| Crystal | Space group | System | Theory | Remark | Work function φ [eV] | observed |
|---|---|---|---|---|---|---|
| MgBi(11-20) surface | P-6m2 | 5.5 Å thick film | GGA-PBEsol | - | 3.08 | - |
| PtNiSi2(010) surface | Pmc21 | 11.7 Å thick film | GGA-PBE | - | 4.70 | - |
| ordered Ta0.5Nb0.5Al3(010) surface | C2/m | 3.8 Å thick film | GGA-PBEsol | - | 4.25 | - |
| dhcp Co(10-10) surface | - | 8.6 Å thick film | RPBE | - | 4.66 | Co (phase not stated): work function = 5 eV (typical literature value) |
| ordered RhSi0.5Ge0.5(010) surface | Pmc21 | 19.3 Å thick film | GGA-PBE | - | 4.29 | - |
| AuO2(001) surface | I41/amd | 11.8 Å thick film | r²SCAN | - | 6.65 | - |
| FeCo2Ni4(11-20) surface | R-3m | 6.1 Å thick film | GGA-PBEsol | - | 4.54 | - |
| W3Ni(111) surface | Pm-3m | 6.7 Å thick film | GGA-PBE | - | 4.99 | - |
| Pd3Ni(001) surface | C2/c | 4.4 Å thick film | DFT-LDA | - | 5.56 | - |
| KHg2(100) surface | Imma | 10.2 Å thick film | r2SCAN+SOC | - | 2.99 | - |
| GeSb2Se2Te2 | R3m | two-dimensional structure, 2-layer | HSE | doubtful: the step to a band edge, which was taken from another method's bands, may not hold here | 3.90 | - |
| B20 RuSi(001) surface | - | 4.7 Å thick film | GGA-PBE | - | 4.55 | - |
| ReFe3(10-10) surface | P63/mmc | 8.7 Å thick film | r²SCAN | doubtful | 4.76 | - |
| δ-WN | P-6m2 | (11-20) surface, 5.7 Å film | GGA-PBE | - | 4.51 | WN (phase not stated): work function = 5 eV |
| TiRu2Al(110) surface | P4/mmm | 8.5 Å thick film | GGA-PBE | - | 4.66 | - |
| HfTaSSe3 | Cm | two-dimensional structure, layer count 1 | PBE+D3(BJ) | doubtful | 4.92 | - |
| vacancy-ordered double perovskite Rb2WCl6 | Fm-3m | (111) surface, 5.7 Å film | GGA-PBE | - | 3.72 | - |
| CuAu-type LiBi(110) surface | - | 11.8 Å thick film | DFT-LDA | doubtful | 4.10 | - |
| Bi2Se3 | - | neutral vacancy on the bismuth sublattice in a sheet, cell size N_atoms = 35 | GGA-PBE | doubtful | 5.96 | - |
| NbSnPtSe5S | - | sheet | GGA-PBEsol | doubtful | 4.66 | - |
| CuTe | - | substitutional antimony impurity at the tellurium site in a sheet, 1 of 16 replaced | GGA-PBEsol | - | 4.46 | - |
| HfSn2STe5 | - | two-dimensional structure | GGA-PBE | doubtful | 5.06 | - |
| ZrN(10-10) surface | P63/mmc | 13.8 Å thick film | rev-vdW-DF2 | - | 3.52 | ZrN (Fm-3m): work function = 3.9 eV |
| PdAu | - | (11-20) film, about 7 Å thick ({110} on the underlying cubic axes), with Pt for the outermost Pd | GGA-PBE | - | 5.07 | - |
| hcp Ti(0001) surface | - | 6.8 Å thick film | DFT-LDA | - | 4.73 | work function = 4.6 eV ((0001) face) |
| Ge2SbAlS5 | P3m1 | two-dimensional structure, 2-layer | DFT-LDA | doubtful | 4.49 | - |
| MgYRu(010) surface | Cmcm | 4.5 Å thick film | GGA-PBE | - | 3.44 | - |
| WMoGeSi3 | Amm2 | (010) surface, 6.9 Å film | PW91 | - | 4.34 | - |
| NbB | - | (001) slab, ~8 Å thick, outermost Nb replaced by Mo | DFT-LDA | - | 4.23 | - |
| NiCu6 | C2/m | (100) surface, 8.3 Å film | r²SCAN | - | 4.58 | - |
| TiWNi4 | C2/m | (100) surface, 15.7 Å film | WC | - | 4.33 | - |
| EuMnCoAs2(100) surface | I-4m2 | 5.9 Å thick film | GGA-PBEsol | - | 3.79 | - |